strontium azide in Fddd
functional: PBE+D3
a: 6.155 angstrom
b-axis length: 11.578 angstrom
lattice parameter c: 11.815 angstrom
expt.: a = 6.12, b = 11.546, c = 11.826 Å (single crystal, single-crystal X-ray diffraction, on the paper's own axes)

Li4GeS4 in Pnma
functional: r²SCANh
calculated electronic band gap: 3.64 eV
expt.: band gap = 4.13 eV (orthorhombic)

iron(II) bromide in P-3m1
functional: BLYP
remark: it relaxed far from the starting structure
ΔE_f: -0.49 eV/atom
expt.: formation enthalpy = -60.02 kcal/mol, or -0.8676 eV/atom (298 K)

wulfenite (lead molybdate) in I4_1/a
functional: PBE
remark: of the electrons alone, at long wavelengths
index of refraction (n): 2.25
refractive index anisotropy (Δn): 0.0917
expt.: refractive index = 2.4 (wulfenite, at 589 nm), size of the birefringence = 0.12 (wulfenite, single crystal, at 589 nm)